- AlB2-type chromium diboride, at 8 GPa: GGA-PBE density of states within about 0.2 eV of the Fermi level 0.739 states/eV per atom, mean Fermi velocity 2.895 10⁵ m/s, spin polarisation near the Fermi level 46.22 %, largest spin moment on one atom 0.866 μB, Drude plasma energy (mean over directions) 5.524 eV, Drude plasma energy (in the basal plane) 5.131 eV [measured: CrB2 (hexagonal C32 (AlB2-type), P6/mmm) at ambient pressure: ordered moment = 0.5 μB (single crystal, for Cr, neutron scattering)]
- D019 Fe3Sn [P63/mmc], no spin: AM05 density of states within about 0.2 eV of the Fermi level 3.071 states/eV per atom
- NaGe [Fd-3m]: GGA-PBEsol (remark: doubtful) density of states within about 0.2 eV of the Fermi level 0.354 states/eV per atom
- YRu2Si2 [I4/mmm], at 12 GPa: GGA-PBEsol density of states within about 0.2 eV of the Fermi level 0.498 states/eV per atom
- CuO [P42/mmc]: GGA-PBE density of states within about 0.2 eV of the Fermi level 0.565 states/eV per atom, mean Fermi velocity 2.908 10⁵ m/s
- orthorhombic tungsten diphosphide, +1.2% biaxial strain in the (001) plane: GGA-PBE density of states within about 0.2 eV of the Fermi level 0.204 states/eV per atom, energy relative to the unstrained cell 5.136 meV/atom, mean in-plane stress, positive in tension 4.552 GPa
- SrFe2GeO6 [P4/mmm], at 2 GPa: revPBE density of states within about 0.2 eV of the Fermi level 0.214 states/eV per atom, spin polarisation near the Fermi level -29.72 %, largest spin moment on one atom 2.697 μB
- KLaIrO4 [I4mm]: vdW-DF-cx density of states within about 0.2 eV of the Fermi level 0.531 states/eV per atom